Calculated properties

Crystal & Symmetry & Case & Functional & Remark & Result & experimental value \\
\hline
B-V2O5 & C2/c & Ag substituting for V, 1 in 8 & r2SCAN+SOC & - & substitutional energy 11.20 eV & - \\
La2Ni2GeSi & P4mm, no. 99 & Ga replacing Si (Ga_Si), 1 in 4 & PBEsol & - & DOS within ~0.4 eV of EF 0.830 states/eV per atom & - \\
RbMg4Sb3 & P4/mmm, no. 123 & neutral Sb vacancy (V_Sb) (8-fold site), 32-atom cell & r²SCAN & - & total spin moment per cell 1 μ_B; highest spin magnetic moment among all atomic sites 0.040 μ_B & - \\
(11-20) CrN surface & P6_3/mmc, no. 194 & 6.6 Å film & PBEsol & doubtful & nearest-neighbor distance averaged over all atoms 1.909 Å; distance between the top and bottom atomic planes of the slab 5.344 Å; min. internuclear distance 1.856 Å & - \\
(110) Rh8Pd surface & I4/mmm, no. 139 & 11.4 Å film & rVV10 & - & WF 5.40 eV & - \\
La2Y3ScTe6 & P-1 & neutral Sc-on-Y antisite (site 2 of 2), 36-atom cell & v2-sregTM & - & DOS within ~0.4 eV of EF 0.716 states/eV per atom & - \\
Cd3Hg2Se2Te3 & Cm & - & PBEsol & - & average volume per atom 32.0 A^3/atom & - \\
Ta4Mo3 & C2/m, no. 12 & - & r²SCAN & - & enthalpy of formation -0.17 eV atom⁻¹ & - \\
Mg2HgSe3 & Cc, no. 9 & Tl replacing Hg (Tl_Hg), 1 in 6 & r²SCAN & - & substitutional energy 0.45 eV & - \\
Cs2IrCl4Br2 & I4/mmm & (100) surface, 3.7 Å film & r2SCAN+SOC & doubtful & conduction band minimum below the vacuum level 5.64 eV & - \\
(100) MgPdGa surface & Pnma, no. 62 & 5.8 Å film & LDA & - & WF 3.59 eV & - \\
InS & Pnnm & Fe substituting for S, 1 in 16 & AM05 & - & total spin moment per cell 2 μ_B; highest spin magnetic moment among all atomic sites 2.601 μ_B & - \\
(100) HfAu5 surface & C2/m, no. 12 & 4.4 Å film & r2SCAN+SOC & doubtful: it includes the strain energy of another functional's geometry & surface energy per unit area 1.12 J/m2 & - \\
ZrNi2Al5 & I4/mmm & (100) surface, 8.0 Å film & PBEsol & - & WF 4.44 eV & - \\
1T-PtS2 & P-3m1, no. 164 & vanadium replacing Pt, 25% V & r2SCAN+D3(BJ) & - & unit-cell parameter a 3.519 Å; avg. dopant–NN distance (6 neighbors) 2.395 Å; volume change per atom -1.857 % & - \\
Ag5Al7 & P2/m, no. 10 & Si replacing Al (Si_Al) (next to 7 Ag and 5 Al), 1 in 14 & r2SCAN+rVV10 & - & substitutional energy 0.71 eV & - \\
Co2ZnSi & - & (110) film, about 11 Å thick (on the ordered crystal's own axes), with Ni for the outermost Co & HSEsol & doubtful & WF 4.71 eV & - \\
TiAgCu4 & F-43m & Li substituting for Cu, 1 in 16 & PBEsol & - & DOS within ~0.4 eV of EF 0.586 states/eV per atom & - \\
Zr3Se & - & slab cut parallel to the (110) plane, about 8 Å thick, with Ti for the outermost Zr & HSE06 & - & total magnetic moment per atom 0.52 μ_B/atom & - \\
GdNi2Pd2In & Imm2 & - & AM05+U & - & total magnetic moment per atom 1.17 μ_B/atom & - \\
Mo3VSe5Te3 & Pm, no. 6 & - & rev-vdW-DF2 & - & DOS within ~0.4 eV of EF 0.474 states/eV per atom & - \\
orthorhombic perovskite MgTiO3 & Pnma & - & rigid-ion Morse (force field) & - & average volume per atom 10.1 A^3/atom & MgTiO3 (R-3): volume 10.26 Å³/atom (diffraction) \\
Ca5Ge3H & I4/mcm, no. 140 & neutral H vacancy (V_H), 36-atom cell, from the pure elements & LDA & doubtful: it includes the strain energy of another functional's geometry & E_form 0.78 eV & - \\
La2SeS & P4/mmm, no. 123 & P replacing S (P_S), 1 in 8 & PBEsol & - & substitutional energy 1.05 eV & - \\
GeC2Sn3Si2 & P1 & - & TPSSh & doubtful: it includes the strain energy of another functional's geometry & energy of mixing ΔE_mix (reference states: Ge3Sn3Si2 and C3Sn3Si2, both in space group Cm) 26.41 meV/atom & - \\
La2Zn4Ge2CN & C2/m & - & optPBE-vdW & - & average volume per atom 17.9 A^3/atom & - \\
L10 FeNi & P4/mmm & (110) surface, 5.2 Å film & r²SCAN & - & total magnetic moment per atom 1.86 μ_B/atom & - \\
PbZn2CdSSe3 & Pmm2 & - & PBEsol & doubtful: the cell and its end members may not have kept one structure & energy of mixing ΔE_mix (reference states: PbCd3SSe3 and PbZn3SSe3, both in space group Pmm2) 10.67 meV/atom & - \\
(010) Ca2PF surface & Pmmn, no. 59 & 6.4 Å film & r²SCAN & - & surface energy per unit area 0.93 J/m2 & - \\
(11-20) CoAgCu2 surface & R3m, no. 160 & 7.8 Å film & EAM (force field) & - & surface energy per unit area 1.43 J/m2 & - \\
(110) V3GaC surface & Cmcm, no. 63 & 8.5 Å film & r2SCAN+SOC & doubtful: it includes the strain energy of another functional's geometry & surface energy per unit area 2.96 J/m2 & - \\
Co3PdNi3 & I4mm, no. 107 & neutral Ni vacancy (V_Ni) (next to 8 Co and 4 Ni), 35-atom cell, from the pure elements & MACE-MPA-0 (machine-learned potential) & - & E_form 1.90 eV & - \\